First-principles data

At the rVV10 level, AgBS2 (C2/c) (-2% biaxial strain in the (001) plane) shows an atomic volume of 19 A^3/atom.

As measured, ZnS (phase not stated) has a formation enthalpy of -206 kJ/mol (298 K). At the DFT-PBEsol level, zinc sulphide (ZnS) (P4₂/mnm) shows a ΔEf of -0.8 eV/atom.

According to LDA (VWN), MgScAuCu (F-43m) has a mean density of states in a window of roughly ±0.2 eV centred on EF of 0.594 states/eV per atom and a Fermi velocity averaged over the Fermi surface of 5.730 10⁵ m/s.

Experiment gives SiC (F-43m) a volume of 10.35 Å³/atom (diffraction). At the LAK level, β-silicon carbide shows an atomic volume of 10 A^3/atom.